DFT (r2SCAN) predicts that the MoZrN2 (101) surface (Pnma, #62) has a surface formation energy of 2.03 J m⁻². hybrid DFT (HSE06) gives Pb4Sr12Po3Te13 (R3m, #160) a theoretical bandgap energy of 1.72 eV. r2SCAN+U predicts that Ta2NiO6 (R3, #146) has a total magnetic moment per atom of 0.00 Bohr magnetons per atom. r2SCAN+rVV10 predicts that MoPtTe4 (P-1, #2) has a volume per atom of 25.9 Å^3/atom. a test of r2SCAN+U's magnetic order (no splitting calculated) predicts that CoLi2O3 (Fddd, #70) (remark: not an altermagnet) has a mean AM spin splitting at the HSE06 level of 0.000 eV. hybrid DFT (HSE06) predicts that MoNaRb2O3F3 (R3m, #160) (no spin) has a volume per atom of 15.9 Å^3/atom. DFT (r2SCAN) predicts that Cu8Al4CrGeO14 (Cm) has a largest atom-resolved magnetic moment of 2.33 μ_B, a μ_0M_s of 0.00 T and an E(lowest non-FM order) − E(FM) of -48 meV per magnetic atom. DFT (r2SCAN) predicts that TaCoNiAl (F-43m) has a volume per atom of 13.1 Å^3/atom. r2SCAN+rVV10 predicts that GeIr2O7 (Pnna, #52) has a volume per atom of 10.1 Å^3/atom. r2SCAN+U gives Ni3HgO4 (R-3m, #166) a total magnetic moment per atom of 0.00 Bohr magnetons per atom. DFT (r2SCAN) gives PtFeSi (Pnma, #62) a largest atom-resolved magnetic moment of 2.64 μ_B, a μ_0M_s of 0.00 T, a magnitude of the spin polarisation of the Fermi-level density of states of 0.00 % and an E(lowest non-FM order) − E(FM) of -17 meV per magnetic atom. rev-vdW-DF2 gives HgTaF6 (P-1) a ΔH_f of -2.81 eV/atom. DFT (r2SCAN) predicts that CoLuC (P21/c, #14) has a theoretical bandgap energy of 0.00 eV. PBEsol+DMFT at 600 K with a fixed double counting, paramagnetic gives Co3TcTh2 (C2/m, #12) (double counting: fixed, kelvin: 600) a paramagnetic DMFT band gap of 0.0 eV, an effective mass enhancement from dynamical mean-field theory of 1.60, a DMFT Sommerfeld coefficient per mole of formula units of 47.9 mJ/(mol K²), a maximum persistent local moment μ_loc (one Cartesian component, paramagnetic DMFT) of 0.50 μ_B and a largest DMFT instantaneous local moment m_inst along the spin quantisation axis of 1.75 μ_B. r2SCAN+U gives Mo2O3 (R-3c, #167) a ρ_calc of 6.74 g/cm3 and a ΔE vs. competing phases of 84 meV per atom. r2SCAN+rVV10 gives GeMoO5 (Cc, #9) a ΔH_f of -1.94 eV/atom. DFT (r2SCAN) gives GeN (P-1) a total magnetic moment per atom of 0.00 Bohr magnetons per atom. DFT (r2SCAN) gives Al5NiMg (Cmc21, #36) a theoretical bandgap energy of 0.00 eV. DFT (r2SCAN) gives Sc2WO5 (P21/c) a ρ_calc of 6.46 g/cm3, a ΔE vs. competing phases of 63 meV per atom, an energy of cohesion of 6.93 eV/atom and a density of states at the Fermi energy of 0.06 per eV per atom. r2SCAN+U predicts that Cr5O12 (R-3, #148) has a G of 28 GPa and an E-modulus of 63 GPa. DFT (r2SCAN) gives Mn3Ti2Zr3 (R3m, #160) (no spin) a theoretical bandgap energy of 0.00 eV. DFT (r2SCAN) predicts that BeNa2SiO4 (I-4, #82) has a G of 56 GPa and an E-modulus of 141 GPa. DFT (r2SCAN) predicts that CaYCo2C2 (P-4m2) has a G of 59 GPa and an E-modulus of 149 GPa. DFT (r2SCAN) predicts that SrNi2C2 (I4/mmm) has a volume per atom of 12.8 Å^3/atom. r2SCAN+U+rVV10 predicts that Sn2CoO6 (P21212, #18) has a volume per atom of 11.1 Å^3/atom. DFT (r2SCAN) gives L10 CoNi (P4/mmm) a largest atom-resolved magnetic moment of 2.00 μ_B, a μ_0M_s of 1.41 T, a magnitude of the spin polarisation of the Fermi-level density of states of 57 % and an E(lowest non-FM order) − E(FM) of 145 meV per magnetic atom. In experiments on Co0.5Ni0.5 (alloy, Fm-3m), the saturation moment per atom is 1.14 μB. In experiments on CoNi (alloy, Fm-3m), the ordered moment is 1.8 μB (for Co, neutron diffuse scattering). DFT (r2SCAN) gives CrY6Ge (C2/m, #12) a largest atom-resolved magnetic moment of 3.56 μ_B, a μ_0M_s of 0.00 T, a magnitude of the spin polarisation of the Fermi-level density of states of 0.00 % and an E(lowest non-FM order) − E(FM) of -178 meV per magnetic atom. r2SCAN+rVV10 gives Ti2Te3 (C2/m, #12) an incompressibility of 52 GPa. DFT (r2SCAN) gives ZrInTbS5 (Pnma, #62) a ΔH_f of -1.61 eV/atom. DFT (r2SCAN) predicts that ZnCo8Ti3Si4 (Pm-3m, #221) has a ρ_calc of 7.19 g/cm3, a ΔE vs. competing phases of 14 meV per atom, an energy of cohesion of 5.07 eV/atom and a density of states at the Fermi energy of 0.22 per eV per atom. r2SCAN+rVV10 predicts that C3H (R-3m, #166) has a ΔH_f of -0.02 eV/atom. DFT (r2SCAN) gives Hf3CN (R3m) a total magnetic moment per atom of 0.00 Bohr magnetons per atom.